ZnMnTe2 (P-4m2) | r2SCAN+rVV10 | formation energy -0.5 eV/atom
β-arsenic(III) telluride (R-3m) | r2SCAN+rVV10 | formation energy 0.0 eV/atom; vs expt.: As2Te3 (C2/m): formation enthalpy -9 kcal/mol (298 K)
tetragonal GeS₂ (germanium(IV) sulfide) (I-42d) | HSE06 hybrid DFT | formation energy -0.4 eV/atom; vs expt.: GeS2 (P21/c): formation enthalpy -125 kJ/mol (at 298 K, by fluorine bomb calorimetry)
melilite-type Ca₂ZnGe₂O₇ | r2SCAN meta-GGA | formation energy -2.4 eV/atom